Mg2LaNbO6 (I4/m, No. 87) | DFT (PBEsol) | volume: 13.7 Å³ per atom
Ti3VC2Sn2 (P3m1, No. 156) | PET-OMAD-S (machine-learned potential) | volume: 14.1 Å³ per atom
Rb2Au6Se3S (Cm) | DFT (PBEsol) | volume: 27.8 Å³ per atom
ThSi2-type yttrium disilicide (I41/amd, No. 141) | PET-OMat-S (machine-learned potential) | volume: 19.3 Å³ per atom; vs observed: YSi2 (P6/mmm): volume = 17.71 Å³/atom (diffraction)
PtAu4 (I4/m, No. 87) | r2SCAN+SOC | volume: 16.9 Å³ per atom
NbTa2C2 (R-3m) | r2SCAN+SOC | volume: 12.8 Å³ per atom
VB4 (C2/m, No. 12) | DFT (LDA) | volume: 7.6 Å³ per atom
Cd4MnSeTe4 (R3m, No. 160) | DFT (r2SCAN) (remark: not the ground state) | volume: 33.3 Å³ per atom
SrSnTeO6 (P312, No. 149) | hybrid DFT (HSE06) | volume: 14.6 Å³ per atom
monoclinic silicon arsenide | PET-OMat-S+D3(BJ) (machine-learned potential) | volume: 22.0 Å³ per atom
Ni2In-type SrF2 (P63/mmc) | DFT (r2SCAN) | volume: 14.0 Å³ per atom; vs observed: SrF2 (Fm-3m): volume = 15.54 Å³/atom (diffraction)
MgNi3S4 (P-43m, No. 215) | DFT (LDA) | volume: 15.8 Å³ per atom
Zr2CuAs3 (P-4m2, No. 115) | DFT (PBEsol) | volume: 17.9 Å³ per atom
titanium monoboride (Cmcm, No. 63) | HSEsol+SOC | volume: 10.3 Å³ per atom; vs observed: TiB (Pnma): volume = 10.67 Å³/atom (diffraction)
InAl4N2Sb3 (R3m) | DFT (PBEsol) | volume: 21.7 Å³ per atom
NiTa (P4/nmm) | LAK | volume: 14.9 Å³ per atom
Nb3W5 (Pmm2, No. 25) | AM05 | volume: 16.5 Å³ per atom
Mn3Mo (Immm, No. 71), (001)-plane biaxial strain: -2.4% | DFT (r2SCAN) (remark: doubtful) | volume: 13.9 Å³ per atom
Mg3Cd2 (C2/m) | DFT (PBEsol) (remark: doubtful: it relaxed to a cell whose proportions differ from the given one's by over 8%) | volume: 22.1 Å³ per atom
AlCu (P21/m, No. 11) | r2SCAN+SOC | volume: 13.3 Å³ per atom; vs observed: AlCu (C2/m): volume = 14.03 Å³/atom (diffraction)
MoPd5 (P-62m) | PET-OMAD-S (machine-learned potential) | volume: 14.5 Å³ per atom
TiNbV4 (F-43m, No. 216) | hybrid DFT (HSE06) | volume: 14.6 Å³ per atom
Ta2RuNi (P4/mmm) | BEEF-vdW | volume: 15.3 Å³ per atom
Hf2ZnN (R-3m, No. 166), (0001)-plane biaxial strain: -2.4% | DFT (PBEsol) | volume: 14.7 Å³ per atom